DFT results

Q: What does DFT-LDA give for LiVS2 in C2/m (remark: doubtful: it includes the strain energy of another functional's geometry)?
A: The formation energy is -1.36 eV per atom.

Q: What does LAK give for ZrGeO4 in Cmmm, #65?
A: The electron band mass is 0.42 mₑ.

Experiment gives InS (Pnnm) a smallest direct gap of 2.58 eV (orthorhombic, single crystal, 10 K, optical absorption).
Task: estimate the GGA-PBEsol result for InS in Pnnm, #58 (P21/c starting geometry).
Answer: calculated E_g (direct) 1.466 eV

Q: What does PET-OMat-S (machine-learned potential) give for LuSbPNF2 in Pm, #6?
A: The volume per atom is 18.4 Å³/atom.

Task: estimate the HSE06@PBE result for SnPbSiO6 in P2, #3.
Answer: calculated bandgap energy 3.31 eV

Task: estimate the r²SCAN result for ordered PdGe0.5Si0.5 in Pmn21, #31 (ε_biax = +2% in the (100) plane).
Answer: density of states within about 0.2 eV of the Fermi energy 0.248 states/eV per atom

Task: estimate the MACE-MPA-0 (machine-learned potential) result for ordered Hf0.5Zr0.5O2 in P-4m2, #115 (ε_biax = -0.5% in the (001) plane).
Answer: volume per atom 11.4 Å³/atom

Q: What does PBE+D3(BJ) give for ordered GaTe0.25Se0.25S0.5 in P3m1, #156?
A: The single-crystal elastic constant C13 is 10.66 GPa, the single-crystal elastic constant C33 is 37.91 GPa and the single-crystal elastic constant C44 is 10.23 GPa.